crystal, symmetry, method, atomic volume [Å^3/atom], experiment
Hf2Rh2BiAs, P-4m2, r²SCAN, 20.0, -
Sn5Sb2Te8, R-3m, r2SCAN+rVV10, 32.4, -
RbAgCl4, No. 140, r2SCAN+rVV10, 30.1, -
HfTiO4, P-4m2, HSE06, 10.4, -
Pb2InI5, No. 140, r2SCAN+rVV10, 37.0, -
La3NbSb5, P63/mcm, r2SCAN+rVV10, 27.6, -
V4C2N, No. 194, r²SCAN, 9.6, -
Li2CoTiO4, No. 13, r2SCAN+U, 9.1, -
BaSrOs2O6, P4/mmm, r²SCAN, 12.7, -
Ba2PdTeO6, No. 87, r²SCAN, 14.6, -
NiPdPt2O6, No. 71, r2SCAN+U, 11.0, -
KMnHO, No. 24, r2SCAN+rVV10, 15.2, -
LuAcWO6, P-31c, r²SCAN, 15.2, -
Cd2TiGeO6, R-3, HSE06, 10.6, -
MnCrIr2O5F3, No. 31, r2SCAN+U, 11.2, -
SrEu(CO3)2, No. 6, r²SCAN, 13.2, -
MgCoFeO4, No. 74, HSE06, 10.3, -
Ca3VN3, No. 63, r²SCAN, 15.8, volume 16.02 Å³/atom (diffraction)
barium sulfate, No. 15, HSE06, 14.5, BaSO4 (Pnma): volume 14.46 Å³/atom (diffraction)
HgZnGeS4, No. 7, HSE06, 23.4, -
CdAu2O2, No. 15, r²SCAN, 17.5, -
LiAsN2, No. 33, r²SCAN, 10.8, -
KCu2S2, No. 139, PBEsol, 18.5, -
YAgS2, I41md, r2SCAN+rVV10, 21.6, -
Y2Te3, C2/m, r2SCAN+rVV10, 35.0, -
BaSr2PbF8, No. 139, r2SCAN0, 17.1, -
Sr2Pd3O8, No. 12, PBE, 14.2, -
Cs7V2I7Br4, C2/m, r2SCAN+U, 48.2, -
Rb4ZnO3, No. 15, PBE, 24.1, -
Y3Au7In2, No. 71, r²SCAN, 20.6, -
AgCoF3, No. 62, r2SCAN+U, 12.6, -
NaLu3O4Cl2, No. 63, PBE, 19.0, -